Computed values

[r²SCAN+D3(BJ)] SeTa2 (P4/nmm), +0.8% uniaxial strain along [100]: volume = 18.7 Å³ per atom [measured: unstrained SeTa2 (P4/nmm): volume = 18.67 Å³/atom (diffraction)]
[r²SCAN] SnSiGe2 (P3m1), at 4.5 GPa: volume = 23.5 Å³ per atom
[GGA-PBEsol] rock-salt CaSe (Fm-3m): volume = 25.4 Å³ per atom
[GGA-PBEsol] CsFH2Na2 (Immm): volume = 18.3 Å³ per atom
[optB88-vdW] Au3Cu (I4/mmm), +2.4% biaxial strain in the (100) plane: volume = 16.7 Å³ per atom [measured: unstrained Au3Cu (Pm-3m): volume = 17.07 Å³/atom (diffraction)]
[N12] AlN2Sc (P4/mmm), +1.6% biaxial strain in the (001) plane: volume = 10.0 Å³ per atom
[r²SCAN] copper indium telluride (R3m): volume = 30.3 Å³ per atom [measured: CuInTe2 (I-42d): volume = 29.33 Å³/atom (diffraction)]
[rMS-RPBEl] cobalt carbodiimide (P63/mmc), -1% biaxial strain in the (0001) plane: volume = 9.0 Å³ per atom
[r²SCAN] MgCdO2 (R3m): volume = 14.0 Å³ per atom
[GGA-PBEsol] HfSn2 (I4/mmm): volume = 22.1 Å³ per atom
[HSE06+D3] Al2Mg2SeTe4 (P-3m1): volume = 28.4 Å³ per atom
[vdW-DF-C09] Pt3Rh (Pmmm): volume = 14.7 Å³ per atom